Computed values

With GGA-PBEsol, we obtain for Ag2 Cu1 Sn1 [Pmn2₁] ((001)-plane biaxial strain: -2.4%) a V/N of 16.6 Å3/atom. Calculations on Al1 Cu2 In1 O4 [P3̄m1] (under uniaxial strain of -0.5% in the [0001] direction) with GGA-PBE yield a calculated bandgap energy of 0.63 eV. With GGA-PBEsol, we obtain for Al1 As4 Ga6 P3 [R3m] a V/N of 21.6 Å3/atom. Calculations on Ni3Al4 [C2/m] (-2.4% uniaxial strain along [100]) with GGA-PBEsol yield a V/N of 13.9 Å3/atom. Calculations on As2 Ga3 In3 N4 [P3m1] with GGA-PBEsol yield a lattice parameter a of 3.562 Å, a cell parameter along the c axis of 18.42 Å, a density of 6.234 g/cm³ and a mean nearest-neighbour (NN) spacing of 2.154 Å. As measured, B1 Be2 F2 K1 O3 (R32) has a volume of 11.78 Å³/atom (diffraction). With LDA, we obtain for B1 Be2 F2 K1 O3 [R32] a V/N of 10.8 Å3/atom. Calculations on Al1 Ga4 N6 Sc1 [Cm] (under uniaxial strain of -2.4% in the [001] direction) with PET-MAD-S 1.6 (machine-learned potential) yield a V/N of 11.6 Å3/atom. Calculations on TiSi₂ (titanium disilicide) [Fm3̄m] with GGA-PBE (remark: without LO-TO splitting) yield a highest Γ-point phonon frequency of 294 1/cm. With LDA, we obtain for Co3 Ni1 Si8 [Pmmm] a density of states N(E) averaged over approximately E_F ± 0.4 eV of 0.283 states/eV per atom. With RPBE, we obtain for Cr2 Se1 Te1 [Amm2] ((100)-plane biaxial strain: -2.25%) a density of states N(E) averaged over approximately E_F ± 0.4 eV of 0.654 states/eV per atom and a largest single-site spin moment (m_max) of 3.375 μB. With GGA-PBEsol, we obtain for B2 rhodium aluminide (at 3 gigapascals) a density of states N(E) averaged over approximately E_F ± 0.2 eV of 0.266 states/eV per atom and a Fermi velocity averaged over the Fermi surface of 5.756 10⁵ m/s. With MACE-MPA-0 (machine-learned potential), we obtain for Li2 Nb1 Se7 Sr1 Ta1 [Cmmm] a formation enthalpy of -0.91 eV/atom.